DFT results

| Compound | Symmetry | System | Functional | Remark | Result | expt. |
|---|---|---|---|---|---|---|
| Ge2SiTe8Zr | C2/m | - | HSE06 | - | theoretical bandgap 0.00 eV | - |
| Na3LiS4 | P-3m1 | +2.4% biaxial strain in the (0001) plane | PET-MAD-S 1.6+D3(BJ) (machine-learned potential) | - | strain energy 6.070 meV/atom; half-trace of the in-plane stress tensor (compression negative) 1.941 GPa | - |
| BaNb3O9Sr2 | P4/mmm | (110) plane strained biaxially by +2.4% | PBEsol | - | DOS near E_F (about ±0.4 eV) 0.246 states/eV per atom; half-trace of the in-plane stress tensor (compression negative) 6.995 GPa | - |
| Cu3Mn3Sn2 | P4mm | - | PET-OMat-S (machine-learned potential) | - | cell volume per atom 14.6 Å^3/atom | - |
| ordered Sc0.5Ga0.5N | P3m1 | (11-20) plane strained biaxially by +1.5% | LDA | doubtful | hole effective mass (harmonic mean over directions) 2.326 m_e | - |
| Li2PbTl | Fm-3m | - | PBEsol | - | longitudinal sound velocity v_l (polycrystalline) 2.486 km s⁻¹; polycrystalline transverse sound velocity 1.268 km s⁻¹; Θ_D (elastic) 153.6 K | - |
| Ag2NiSn | Pmm2 | - | PBE | - | DOS near E_F (about ±0.2 eV) 0.480 states/eV per atom | - |
| AgH4Na3O4 | Cm | under uniaxial strain of -2.25% in the [010] direction, other dimensions fixed | PBEsol | - | theoretical direct gap E_g,dir 1.234 eV | - |
| Ti3B2Si | P63/mmc | - | PET-MAD-S 1.6 (machine-learned potential) | - | lowest zone-center optical phonon frequency (negative if imaginary) 96.92 1/cm | - |
| ordered Sn0.75Si0.25C | P-43m | (001) plane strained biaxially by -0.8% | LDA | - | cell volume per atom 13.9 Å^3/atom | - |
| GeO4Zr | Cmmm | - | LDA | - | cell volume per atom 11.0 Å^3/atom | GeO4Zr (I41/a): volume = 10.41 Å³/atom (diffraction) |
| Al2AsB2N3 | Pmm2 | - | HSE06@PBE | - | theoretical bandgap 1.72 eV | - |
| RuS2 | Pnnm | - | PET-OMat-S (machine-learned potential) | - | cell volume per atom 15.5 Å^3/atom | RuS2 (Pa-3): volume = 14.72 Å³/atom (diffraction) |
| ordered GaSe0.5S0.5 | P-6m2 | - | PBE+D3(BJ) | - | lowest zone-center optical phonon frequency (negative if imaginary) 20.79 1/cm | - |
| thorium monosilicide | P63/mmc | under uniaxial strain of -3% in the [0001] direction | r²SCAN | without LO-TO splitting | maximum zone-center phonon frequency (no LO-TO splitting) 266 1/cm | - |
| CrMnO2 | I41/amd | - | PBE | - | DOS near E_F (about ±0.2 eV) 0.270 states/eV per atom; spin polarisation of the electronic states near the Fermi level -28.65 %; maximum spin magnetic moment on a single atom 4.071 μB | - |
| Co3Fe3Pt2 | P-4m2 | - | PET-OMat-S (machine-learned potential) | - | cell volume per atom 12.6 Å^3/atom | - |
| molybdenum trioxide | - | free-standing 2D crystal, isotropic in-plane strain of -2% | WC | - | theoretical bandgap 1.02 eV | - |
| YScGaN3 | P3m1 | on the lattice of YScAlN3 | HSE06 | - | theoretical bandgap 1.83 eV | - |
| ordered Mg0.5Zn0.5Te | P3m1 | - | PBEsol | - | lowest zone-center optical phonon frequency (negative if imaginary) 36.78 1/cm | - |
| Co7Fe8Pd | P4/mmm | - | EAM (force field) | without LO-TO splitting | maximum zone-center phonon frequency (no LO-TO splitting) 287 1/cm | - |
| ordered YAl0.5Ga0.5O3 | R3 | - | MACE-MPA-0 (machine-learned potential) | - | E_f -3.11 eV atom⁻¹ | - |
| C5Si3W2 | I-4m2 | (001) plane strained biaxially by -2% | r²SCAN | doubtful: the average over energy may be far from the value at the Fermi level itself, and can even change the other way | DOS near E_F (about ±0.2 eV) 0.347 states/eV per atom | - |
| chalcopyrite copper gallium telluride | - | under uniaxial strain of +1.5% in the [001] direction, other dimensions fixed | PBE+D3 | doubtful: the gap is so narrow that the bands may be crossed or inverted | theoretical bandgap 0.07 eV | unstrained CuGaTe2 (chalcopyrite, I-42d): band gap = 1.24 eV (direct) |